| compound | symmetry | system | functional | remark | result | measured |
|---|---|---|---|---|---|---|
| CdIn₅Li₆ | P3m1, no. 156 | -2.4% (0001) biaxial strain, out-of-plane dimension fixed | PBE | doubtful | density of states within about 0.4 eV of the Fermi level 0.133 states/eV per atom | - |
| ordered Na₀.₅Li₀.₅TaO₃ | R3, no. 146 | - | PBE | doubtful | hole mass (harmonic mean over directions) 2.241 m_e | - |
| AgBiAsI | R3m | on the lattice of AgBiPI | LDA | without LO-TO splitting | highest zone-center phonon 189 cm⁻¹ | - |
| Ir₅Mo₇Pt₃W | Pm, no. 6 | +2% [001] uniaxial strain | r2SCAN+rVV10 | - | density of states within about 0.4 eV of the Fermi level 0.569 states/eV per atom; energy relative to the unstrained cell 8.035 meV/atom; uniaxial stress, positive in tension 8.614 GPa | - |
| W3Mo | P2/m | - | PET-OMAD-S (machine-learned potential) | - | volume 15.6 Å³ per atom | - |
| Si₃TiV₄ | I4/mcm, no. 140 | -3% isotropic strain within the (001) plane | r2SCAN | doubtful: the average over energy may be far from the value at the Fermi level itself, and can even change the other way | density of states within about 0.4 eV of the Fermi level 0.798 states/eV per atom | - |
| CHfNNb | C2, no. 5 | - | r2SCAN | - | density 10.71 g/cm³; mean distance to the nearest neighbour 2.220 Å; lattice constant a 11.05 Å; lattice constant b 6.393 Å; lattice constant c 6.390 Å; β of the conventional cell 125.2 ° | - |
| ordered Sn₀.₅Ge₀.₅O | P4/nmm, no. 129 | +3% isotropic strain within the (001) plane | r2SCAN+rVV10 | without LO-TO splitting | highest zone-center phonon 526 cm⁻¹ | - |
| Al2PAs | R3m | - | PBE | - | lowest optical phonon at the zone centre (negative if imaginary) 90.04 cm⁻¹; mean electronic relative permittivity 8.792 | - |
| CuSi₂Zn | Pmn2₁, no. 31 | fixed CoCuSi₂ cell | PBEsol | - | mean distance to the nearest neighbour 2.337 Å; mean distance from the Zn site to its 10 nearest neighbours 2.508 Å | - |
| Sc3InN4 | R-3m | -2% biaxial strain in the (0001) plane | PBEsol | - | electron effective mass 0.39 electron masses | - |
| Ca2TiZrO6 | P4/mmm | at 4 GPa | r2SCAN | - | electron effective mass 0.62 electron masses | - |
| Cd2WMoO8 | P2 | - | PBEsol | - | formation energy -1.84 eV per atom | - |
| Ba₂FeNbO₆ | P4/mmm, no. 123 | - | PET-OMat-S (machine-learned potential) | not the ground state | shear modulus (Hill average) 87.53 GPa; Young's modulus (Hill average) 217.0 GPa; elastic constant C11 273.4 GPa; elastic constant C12 89.09 GPa; elastic constant C13 86.11 GPa; elastic constant C33 195.4 GPa | - |
| BiInSe3 | - | sheet | PBEsol+D3 | doubtful | electron affinity 4.57 eV | - |
| In2TeSe | R3m | - | PBE+D3(BJ) | - | bulk modulus 25 GPa | - |
| HfMg₄N₈Si₂Sn | P1, no. 1 | - | HSE06@PBE | - | computed band gap 3.93 eV | - |
| BaPbZr2O6 | Pmm2 | - | RPBE | doubtful | hole mass (harmonic mean over directions) 1.753 m_e | - |
| Cd2SnSe3 | P-3m1 | - | SevenNet-0 (machine-learned potential) | - | volume 25.1 Å³ per atom | - |
| O₃PbZr | P4mm, no. 99 | - | PW91 | - | electron effective mass 0.33 electron masses | - |
| ordered Zr₀.₂₅Ti₀.₇₅Si | Pm, no. 6 | +1% isotropic strain within the (100) plane | LDA | - | computed band gap 0.00 eV | - |
| wurtzite SeZn | P6₃mc, no. 186 | - | LDA | without LO-TO splitting | highest zone-center phonon 222 cm⁻¹ | SeZn (zinc blende, F-43m): highest zone-centre phonon 205 cm⁻¹ (powder, 300 K, Raman scattering) |
| ordered GeS₀.₅Se₀.₅ | R3̄m, no. 166 | - | optB88-vdW | - | lowest optical phonon at the zone centre (negative if imaginary) -110.7 cm⁻¹ | - |
| La₃O₆Y | P3m1, no. 156 | -0.5% isotropic strain within the (0001) plane | PBE | - | strain normal to the (0001) plane 0.616 % | - |